- WSSe (No. 187): HSEsol calculated largest energy gap near the Fermi level 0.674 eV, calculated energy gap between occupied and unoccupied states 0.674 eV; vs experiment: WSSe (P3m1): optical gap 1.9 eV (film, 1 layer, 0 K, photoluminescence)
- MgZnO2 (No. 156), neutral vacant zinc site, under +2% of biaxial strain in the (0001) plane, 36-atom cell: r2SCAN+D3(BJ) calculated largest energy gap near the Fermi level 2.447 eV, calculated energy gap between occupied and unoccupied states 0.000 eV; vs experiment: Mg0.5Zn0.5O (alloy): band gap 4.5 eV (film)
- InAlPAs (No. 156): PBEsol calculated largest energy gap near the Fermi level 0.757 eV, calculated energy gap between occupied and unoccupied states 0.757 eV
- ZrPtSi (No. 216), antimony-on-silicon substitution, 1 in 8: SCAN calculated largest energy gap near the Fermi level 1.612 eV, calculated energy gap between occupied and unoccupied states 0.000 eV
- SnSiO4 (No. 65), neutral vacant tin site, under -1.5% of biaxial strain in the (010) plane ({110} on the underlying tetragonal axes), 24-atom cell: PBE+D3(BJ) (remark: doubtful: the moment doesn't fit the electron count, so bands are partly filled on this k-mesh) calculated largest energy gap near the Fermi level 1.853 eV, calculated energy gap between occupied and unoccupied states 0.000 eV
- InGaAl2Sb4 (No. 8): r²SCAN calculated largest energy gap near the Fermi level 0.750 eV, calculated energy gap between occupied and unoccupied states 0.750 eV
- 2H-tungsten diselenide, neutral interstitial fluorine atom, 24-atom cell: AM05 calculated largest energy gap near the Fermi level 0.861 eV, calculated energy gap between occupied and unoccupied states 0.000 eV; vs experiment: WSe2 (P63/mmc): band gap 1.2 eV (n-type)
- InYAl2N4 (P3m1), neutral F interstitial, 32-atom cell: LDA calculated largest energy gap near the Fermi level 1.601 eV, calculated energy gap between occupied and unoccupied states 0.000 eV
- Zn2GaAl3O8 (No. 166), neutral zinc antisite on the aluminum site, 28-atom cell: PBE calculated largest energy gap near the Fermi level 2.783 eV, calculated energy gap between occupied and unoccupied states 0.000 eV
- Ge2SiN4 (No. 122), neutral silicon antisite on the germanium site, 28-atom cell: vdW-DF-C09 calculated largest energy gap near the Fermi level 2.607 eV, calculated energy gap between occupied and unoccupied states 2.607 eV
- SnSi3C4 (No. 156), gallium-on-tin substitution, under +1.5% of biaxial strain in the (0001) plane (on the ordered crystal's own axes), 1 in 4: GFN1-xTB (tight binding) calculated largest energy gap near the Fermi level 2.001 eV, calculated energy gap between occupied and unoccupied states 0.000 eV
- Sb6SSe4Te4, freestanding sheet: r2SCAN+D3(BJ)-ATM calculated largest energy gap near the Fermi level 0.897 eV, calculated energy gap between occupied and unoccupied states 0.897 eV
- GeBiSb3Se7 (No. 156), neutral vacant selenium site (site 5 of 7), 36-atom cell: HSE06 (remark: doubtful: the step to a band edge, which was taken from another method's bands, may not hold here) calculated largest energy gap near the Fermi level 0.738 eV, calculated energy gap between occupied and unoccupied states 0.738 eV
- Sn3SiS8, neutral silicon antisite on the tin site (site 1 of 2) in a sheet, 24-atom cell: GLLB-SC calculated largest energy gap near the Fermi level 2.323 eV, calculated energy gap between occupied and unoccupied states 2.323 eV
- ilmenite-type ZnGeO3 (R-3), neutral Zn-on-Ge antisite, 40-atom cell: PBE0@PBE calculated largest energy gap near the Fermi level 3.353 eV, calculated energy gap between occupied and unoccupied states 1.411 eV, total spin moment per cell 2 μB, maximum site-projected spin moment 0.180 μB
- novgorodovaite (CaCH2O3Cl), neutral vacant carbon site, 32-atom cell: HSE06@PBE calculated largest energy gap near the Fermi level 4.384 eV, calculated energy gap between occupied and unoccupied states 4.384 eV
- GeSi3 (No. 156), phosphorus-on-silicon substitution (site 5 of 9), 1 in 27: HSE06 calculated largest energy gap near the Fermi level 0.755 eV, calculated energy gap between occupied and unoccupied states 0.000 eV, maximum site-projected spin moment 0.024 μB
- Ge2Sc2Te5 (P-3m1), neutral Te vacancy (next to 6 Ge), 36-atom cell: HSE06 calculated largest energy gap near the Fermi level 0.526 eV, calculated energy gap between occupied and unoccupied states 0.526 eV
- In2O3 (indium oxide) (No. 61), neutral oxygen interstitial, 40-atom cell: HSE06@PBE calculated largest energy gap near the Fermi level 2.256 eV, calculated energy gap between occupied and unoccupied states 2.256 eV; vs experiment: undoped In2O3 (cubic, Ia-3): band gap 2.8 eV (direct)
- Hf3TiS8 (P2/m): rev-vdW-DF2 calculated largest energy gap near the Fermi level 0.490 eV, calculated energy gap between occupied and unoccupied states 0.490 eV
- Mg2GaAl3O8 (No. 8), neutral vacant oxygen site (site 1 of 8), 28-atom cell: PBE0@PBE (remark: doubtful) calculated largest energy gap near the Fermi level 2.846 eV
- InGaZnO4 (IGZO) (No. 160): PBEsol calculated largest energy gap near the Fermi level 1.212 eV, calculated energy gap between occupied and unoccupied states 1.212 eV; vs experiment: InGaZnO4 (R-3m): band gap 3.5 eV (single crystal)
- ScAlN2 (No. 166), carbon-on-nitrogen substitution, 1 in 14: AM05 calculated largest energy gap near the Fermi level 0.432 eV, calculated energy gap between occupied and unoccupied states 0.000 eV
- ScGa2AlO6 (No. 146), tin-on-aluminum substitution, 1 in 4: PBE calculated largest energy gap near the Fermi level 3.180 eV, calculated energy gap between occupied and unoccupied states 0.000 eV